Computed values

BaBi6O4(PO4)4 (P-1) | DFT (r2SCAN) | volume: 14.1 Å³ per atom; vs lab value: volume = 13.81 Å³/atom (293 K, diffraction)
pyrophanite (MnTiO3) (R-3) | r2SCAN+U | rms displacement at 298 K (Mn, c): 0.079 Å | rms displacement at 298 K (Mn, perpendicular to c): 0.077 Å | rms displacement at 298 K (Ti, c): 0.067 Å | rms displacement at 298 K (Ti, perpendicular to c): 0.064 Å | rms displacement at 298 K (O, c): 0.080 Å | rms displacement at 298 K (O, perpendicular to c): 0.074 Å
NbSbO5 (C2/c) | DFT (r2SCAN) | electron Frohlich coupling: 2.00 | electron polaron binding: 150 meV | electron polaron mass: 1.1 m_e | hole Frohlich coupling: 3.36 | hole polaron binding: 255 meV | hole polaron mass: 4.0 m_e
Ca2BN2F (Pnma) | DFT (r2SCAN) | rms displacement along one axis at 0 K (Ca): 0.049 Å | rms displacement along one axis at 0 K (B): 0.058 Å | rms displacement along one axis at 0 K (N): 0.062 Å | rms displacement along one axis at 0 K (F): 0.063 Å
BiCdSe2Br (Pnma) | r2SCAN+rVV10 | mean phonon frequency (Bi): 75 cm-1 | mean phonon frequency (Cd): 90 cm-1 | mean phonon frequency (Se): 138 cm-1 | mean phonon frequency (Br): 93 cm-1
BiCuO2 (P21/m) | r2SCAN+rVV10 | formation energy: -1.00 eV per atom
LBO (LiB3O5) | DFT (r2SCAN) | isochoric specific heat at 298 K: 0.969 J/(g K)
SnSe2 (R-3m), temp. 300 K | r2SCAN+rVV10 | frequency below which heat is carried (50%): 53 cm-1 | frequency below which heat is carried (90%): 119 cm-1
TlSmW2O8 (C2/c) | DFT (r2SCAN) | rms displacement at 298 K (Tl, a): 0.133 Å | rms displacement at 298 K (Tl, b): 0.128 Å | rms displacement at 298 K (Tl, c): 0.127 Å | rms displacement at 298 K (Sm, a): 0.076 Å | rms displacement at 298 K (Sm, b): 0.064 Å | rms displacement at 298 K (Sm, c): 0.070 Å
CuCoTeO6 (Pc) | r2SCAN+U and HSE06 (remark: signs depend on the cell's orientation) | piezoelectric stress coefficient (e11): -0.02 C/m² | piezoelectric stress coefficient (e12): 0.22 C/m² | piezoelectric stress coefficient (e13): 0.05 C/m² | piezoelectric stress coefficient (e15): 0.14 C/m² | piezoelectric stress coefficient (e24): 0.19 C/m² | piezoelectric stress coefficient (e26): 0.05 C/m²
FeSn2(CN)6 (P-3), holes | r2SCAN+SOC | highest power factor over relaxation time (300 K): 14 ×10¹⁰ W/(m K² s) | highest power factor over relaxation time (600 K): 25 ×10¹⁰ W/(m K² s) | highest power factor over relaxation time (900 K): 28 ×10¹⁰ W/(m K² s)
Cu2HgSnTe3Se (Cm) | r2SCAN+rVV10 | mean phonon frequency: 115 cm-1 | Debye temperature of the mean phonon frequency: 221 K | widest phonon gap: 17 cm-1 | zero point energy: 21.4 meV/atom | isochoric specific heat at 298 K: 0.213 J/(g K)
MgInCr4Se8 (F-43m), at 300 K | DFT (r2SCAN) (remark: metallic, and in good metals electrons carry most of the heat; the lattice part leaves out scattering by electrons, so may be too high) | lattice thermal conductivity: 6.2 W/(m K) | isotopically pure lattice thermal conductivity: 6.3 W/(m K) | lattice thermal conductivity in 100 nm grains: 3.3 W/(m K) | lattice thermal diffusivity: 3.6 mm²/s | isochoric heat capacity: 1.72 MJ/(m³ K) | heat capacity weighted anharmonic linewidth percent of frequency: 1.0
MgBeSi2P4 (I-4), electrons | r2SCAN+SOC | highest power factor over relaxation time (with a coefficient of at least 100 microvolt per K, 300 K): 3.2 ×10¹⁰ W/(m K² s) | highest power factor over relaxation time (with a coefficient of at least 100 microvolt per K, 600 K): 25 ×10¹⁰ W/(m K² s)
Mg4GeSi (R-3m), temp. 600 K | DFT (r2SCAN) | median free path (heat carriers): 11 nm | median speed (heat carriers): 3.3 km/s | median lifetime (heat carriers): 3.0 ps
Ca2MgPt2 (Immm) | DFT (r2SCAN) | mean on site force constant (Ca): 72 N/m | mean on site force constant (Mg): 92 N/m | mean on site force constant (Pt): 93 N/m